Computed values

At the SCAN0 level, Ba3In2O6 [I4/mmm] (-2.4% biaxial strain in the (001) plane, other dimensions held) (remark: doubtful) shows an optical reflectivity at a wavelength of 589 nm of 10.03 %.

According to PET-OMat-S (machine-learned potential), TiPtSi [P63mc] has a bulk elastic modulus of 163 GPa.

According to r2SCAN meta-GGA, VMnCo$_{4}$Ga$_{2}$ [R$\bar{3}$m, rhombohedral] (biaxial ε$_{∥}$ = -1.5%, (0001) plane) has a calculated VBM–CBM gap of 0.00 eV.

According to r2SCAN meta-GGA, Ba$_{3}$SrNb$_{2}$O$_{9}$ [P$\bar{3}$m1, trigonal] has an atomic volume of 15.7 Å^3/atom. Experimentally, Ba3SrNb2O9 (P63/mmc) has a volume of 16.33 Å³/atom (diffraction).

According to r2SCAN meta-GGA, a two-dimensional crystal of ZrSiTe (+3% uniaxial strain along the shortest lattice vector, other dimensions fixed) has a mean distance to the closest neighbouring atom of 2.806 Å, a geometric thickness (center to center of the outermost atoms) of 6.991 Å, a shortest Si–neighbor distance in the first coordination shell of 2.635 Å and a longest center-to-vertex distance in the Si coordination polyhedron of 2.840 Å.

At the rVV10 level, C$_{6}$H$_{10}$O$_{6}$ [C2, monoclinic] (6 GPa) shows an atomic volume of 7.3 Å^3/atom. When C6H10O6 (C2) at ambient pressure is measured, the volume is 9.23 Å³/atom (296 K, diffraction).

At the HSE06 hybrid DFT level, monoclinic yttrium iron cobalt germanide (Y₂FeCoGe₄) [C2] (+2.25% biaxial strain parallel to (001)) shows a near-Fermi-level density of states (DOS, window half-width ≈ 0.4 eV) of 0.454 states/eV per atom.

According to WC, Cu$_{2}$MnSiS$_{3}$Se [Cm, monoclinic] (5 GPa) has a maximum spin magnetic moment on a single atom of 4.049 Bohr magnetons.

At the SevenNet-l3i5 (machine-learned potential) level, BaTiS$_{4}$ [C2/c, monoclinic] shows an atomic volume of 28.5 Å^3/atom.

At the MS-B86bl level, CdSnGe2P3As [P1] shows a near-Fermi-level density of states (DOS, window half-width ≈ 0.2 eV) of 0.103 states/eV per atom.

According to r2SCAN+rVV10, InSbSSe$_{2}$ [P3m1, trigonal] (uniaxially strained by +1% along [11$\bar{2}$0]) has an absorption edge at α = 10 μm⁻¹ of 1.751 eV, an optical reflectivity at a wavelength of 589 nm of 48.31 %, a real refractive index (589 nm) of 4.615, an absorption index k at 589 nm of 2.045, a real refractive index (193 nm) of 1.079 and an absorption index k at 193 nm of 1.625.

According to r2SCAN meta-GGA, Co$_{2}$CuAl$_{3}$ [P4/mmm, tetragonal] (ε$_{biax}$ = +1.5% in the (100) plane, all other strains zero) has a mean distance to the closest neighbouring atom of 2.487 Å, a shortest Co–neighbor distance in the first coordination shell of 2.463 Å and a longest center-to-vertex distance in the Co coordination polyhedron of 2.480 Å.

According to r2SCAN meta-GGA, MnPt$_{2}$Ni$_{8}$ [C2/m, monoclinic] has a net magnetization of 0.93 Bohr magnetons per atom.

At the r2SCAN meta-GGA level, Sc$_{3}$Ag$_{3}$VS$_{8}$ [R$\bar{3}$m, rhombohedral] (with the lattice vectors of Sc$_{3}$Ag$_{3}$VSe$_{8}$) shows a near-Fermi-level density of states (DOS, window half-width ≈ 0.4 eV) of 0.376 states/eV per atom, a spin polarisation near the Fermi level of 50.40 % and a maximum spin magnetic moment on a single atom of 1.309 Bohr magnetons.

At the PET-OMat-S (machine-learned potential) level, ordered Sr$_{0.5}$Ca$_{0.5}$Te$_{2}$ [P4/nbm, tetragonal] shows an atomic volume of 33.6 Å^3/atom.

According to r2SCAN+SOC, Sb3S4 [P63/m] (remark: doubtful: it includes the strain energy of another functional's geometry) has a ΔH$_{f}$ of -0.06 eV atom⁻¹.

At the DFT (PBEsol) level, Co$_{3}$Pd$_{5}$ [P4/mmm, tetragonal] (remark: doubtful) shows a magnetocrystalline anisotropy energy (positive for an easy axis) of -0.069 meV/atom and a MAE density (easy axis if positive) of -0.839 MJ/m³.

According to DFT (PBEsol), Na$_{3}$CrH$_{6}$ [C2/m, monoclinic] has a maximum spin magnetic moment on a single atom of 2.642 Bohr magnetons and a median of the optical transition energies of 5.996 eV.

At the rVV10 level, C$_{2}$Cl$_{6}$Br$_{5}$SeTa [Cmc2$_{1}$, orthorhombic] (remark: doubtful) shows an electron effective mass of 1.84 m0.

At the DFT (PBEsol) level, Ba$_{2}$IrCuIn$_{4}$ [Amm2, orthorhombic] shows a ΔH$_{f}$ of -0.35 eV atom⁻¹.

At the DFT-LDA level, SnGe$_{4}$S$_{3}$Te$_{2}$ [R3m, rhombohedral] (biaxial ε$_{∥}$ = +0.8%, (0001) plane) (remark: doubtful: it relaxed to a cell whose proportions differ from the given one's by over 8%) shows a m$_{h}$* (harmonic average over directions) of 0.116 m0, an elastic strain energy of 0.959 meV/atom and an avg. in-plane stress (+ = tension) of 0.832 GPa.

According to DFT-LDA, MoCo2Al [Fm-3m] (spins up-down-up-down) has a net magnetization of 0.00 Bohr magnetons per atom.

According to r2SCAN meta-GGA, PaAsTe [P4/nmm, tetragonal] has a calculated VBM–CBM gap of 0.00 eV.

At the TPSS level, IrPdSi [P4/nmm] shows a near-Fermi-level density of states (DOS, window half-width ≈ 0.2 eV) of 0.689 states/eV per atom.

According to LAK, Ti$_{2}$BiSb$_{3}$ [Fmm2, orthorhombic] (remark: doubtful: it includes the strain energy of another functional's geometry) has a ΔH$_{f}$ of -0.16 eV atom⁻¹.

At the HSE06 hybrid DFT level, a sheet of WMoO6 (+1.6% biaxial strain in its plane) shows a calculated VBM–CBM gap of 3.03 eV.

According to WC+SOC, ordered CdS$_{0.25}$Se$_{0.75}$ [Pmm2, orthorhombic] has an electron effective mass of 0.05 m0.

According to vdW-DF2, Cs$_{2}$NaFeBr$_{6}$ [Fm$\bar{3}$m, cubic] (remark: not the ground state; doubtful) has a m$_{h}$* (harmonic average over directions) of 1.339 m0.

At the mTASK level, PtZnPb$_{2}$O$_{6}$ [R3, rhombohedral] shows an electron effective mass of 0.92 m0.

At the DFT (PBEsol) level, InGa$_{3}$N$_{3}$Sb [Cm, monoclinic] (ε$_{biax}$ = +2.4% in the (001) plane, all other strains zero) (remark: doubtful) shows a near-Fermi-level density of states (DOS, window half-width ≈ 0.2 eV) of 0.150 states/eV per atom and an elastic strain energy of 8.042 meV/atom.

At the r2SCAN meta-GGA level, TaVIr$_{6}$ [P$\bar{6}$m2, hexagonal] shows a density of 19.96 g/cc, a mean distance to the closest neighbouring atom of 2.706 Å, an a of 5.498 Å, a length of lattice vector c of 4.402 Å and an average V-site bond length (12 nearest neighbors) of 2.728 Å.

At the MS1 level, Hf2GeSiO8 [P2/m] (on the lattice of Hf2SnSiO8) shows a m$_{h}$* (harmonic average over directions) of 1.832 m0.